Computed values

- MgO3Si [C2/m]: MACE-MPA-0 (machine-learned potential) wavenumber of the lowest-lying optical phonon at the Brillouin zone centre (negative if imaginary) 142.6 cm⁻¹
- rhombohedral Sb [R-3m]: PW91+SOC (remark: doubtful) mean density of states in a window of roughly ±0.2 eV centred on E_F 0.071 states/eV per atom
- CdHfO3 [C2/m], (001) surface, 14.1 Å film: r2SCAN electron affinity (EA) 3.33 eV
- BiSbSe4Sn, Ge on the Bi site in a sheet, sublattice concentration 1/4: PBE (remark: doubtful: it includes the strain energy of another functional's geometry) ΔE_sub 0.85 eV
- AlN2W (11-20) [P3m1], 5.9-Å-thick slab: rSCAN (remark: doubtful: it includes the strain energy of another functional's geometry) γ_surf 1.37 J m⁻²
- ScGaO3 [R32]: r2SCAN electron effective mass 0.48 m_e
- MoS2, W on the Mo site in a sheet, sublattice concentration 1/12: PBEsol cell parameter a 3.142 Å, thickness between the outermost atoms 3.120 Å, average distance from the dopant site to its 6 nearest neighbors 2.392 Å, relative variation of the area per atom 0.043 %
- MoTi (110) [C2/m], 3.9-Å-thick slab: LDA workfunction 3.92 eV
- CuPt-ordered In0.5Al0.5P [R3m]: PBE+D3(BJ) polycrystalline shear modulus in the Voigt-Reuss-Hill approximation 38.40 GPa, E_VRH 98.50 GPa, elastic stiffness constant C11 134.3 GPa, elastic stiffness constant C12 49.74 GPa, elastic stiffness constant C13 41.43 GPa, elastic stiffness constant C33 145.9 GPa
- HfZr3O8 [Pmm2], Bi substituting for Zr (site 1 of 2), 1 in 6: HSE06 calculated width of the largest electronic gap close to E_F 3.655 eV, calculated ε(lowest unoccupied) − ε(highest occupied) 0.890 eV, total spin moment m_s of the cell 0.988 μ_B, maximum local spin moment 0.153 μ_B
- Si4GeC3 [P3m1]: GFN1-xTB (tight binding) atomic volume 14.3 Å³/atom
- InGaN2 [P-4m2], neutral In vacancy, 32-atom cell, from the pure elements: PBE+D3(BJ) (remark: doubtful: it includes the strain energy of another functional's geometry) formation energy E_f 5.61 eV
- Bi2SbSe3 [P-3m1]: r2SCAN mean density of states in a window of roughly ±0.4 eV centred on E_F 0.508 states/eV per atom
- ordered Sn0.5Si0.25Ge0.25O2 [Immm]: HSEsol calculated electronic band gap 3.22 eV
- ordered Mg0.25Cd0.25Zn0.5S [P3m1]: PBEsol electron effective mass 0.17 m_e
- ordered Si0.125Ge0.875 [P-43m]: r2SCAN atomic volume 22.5 Å³/atom
- Bi2InSbTe6 [Pm]: PBE+D3(BJ) cell parameter a 7.474 Å, b lattice parameter 4.337 Å, c-axis length 10.24 Å, density 7.308 g/cm3, mean nearest-neighbour (NN) spacing 3.014 Å, ∠(a, c) of the conventional cell 103.5 °
- willemite-II N4Si3, Al on the Si site, sublattice concentration 1/24: PBEsol cell parameter a 6.471 Å, average distance from the dopant site to its 4 nearest neighbors 1.855 Å, ΔV_atom/V_atom 0.748 %
- ordered Mg0.5Cd0.5S [R3m], Bi on the S site (next to 3 Cd and 1 Mg), sublattice concentration 1/14: r2SCAN total spin moment m_s of the cell 1 μ_B, maximum local spin moment 0.291 μ_B
- TaNb5As6 [P-6m2], neutral As vacancy (site 3 of 3), 36-atom cell: PBEsol mean density of states in a window of roughly ±0.4 eV centred on E_F 0.338 states/eV per atom
- NbWSe4 [P-6m2], Mo substituting for W, 1 in 4: r2SCAN+rVV10 ΔE_sub -0.45 eV
- F4InLi [Cmmm]: PET-MAD-S 1.6 (machine-learned potential) atomic volume 12.1 Å³/atom; vs experimental value: F4InLi (Pbcn): volume 11.54 Å³/atom (diffraction)
- NbSnPtS6 [Cm], sheet, 1 layer: PBE+D3(BJ) (remark: doubtful) workfunction 5.00 eV
- Na2CuF4 [P21/c], neutral O interstitial, 28-atom cell: HSE06 calculated ε(lowest unoccupied) − ε(highest occupied) 1.853 eV, total spin moment m_s of the cell 4 μ_B, maximum local spin moment 1.012 μ_B